First-principles data

1. CuSbOSe (R3m), at p = 2 GPa: GGA-PBEsol computed band gap 0.3 eV
2. Nb2SnC MAX phase (P63/mmc): r²SCAN computed band gap 0.0 eV; vs lab value: band gap = 0 eV (a metal, no gap)
3. SnSi7C4Ge4 (P3m1), +1.6% biaxial strain in (0001), no Poisson relaxation: GGA-PBEsol computed band gap 0.0 eV
4. WMoS3Se (P3m1), uniaxial strain ∥ [0001]: -4.5%: GGA-PBEsol computed band gap 0.4 eV
5. AlB3N4 (Imm2), at p = 3 GPa: r2SCAN+D4 computed band gap 2.8 eV
6. TiGeO4 (Cmmm): DFT-LDA computed band gap 1.1 eV
7. cubic SrCl2, [110]–[001] shear strain: +2.25%: HSE06@PBE computed band gap 6.5 eV; vs lab value: unstrained SrCl2 (Fm-3m): band gap = 7.5 eV (Cl K and L2)
8. Ga2SeS (P-6m2): DFT-LDA computed band gap 0.9 eV
9. MgAl (P2/m), +1% uniaxial deformation along [001], cell otherwise fixed: r²SCAN computed band gap 0.0 eV; vs lab value: unstrained MgAl (phase not stated): band gap = 0 eV (metallic, no gap)
10. Sn3SeTe2 (C2/m): optB88-vdW computed band gap 0.0 eV
11. HfS2, ultrathin sheet: r²SCAN computed band gap 1.7 eV
12. AuInTe2 (P3m1): DFT-LDA computed band gap 0.0 eV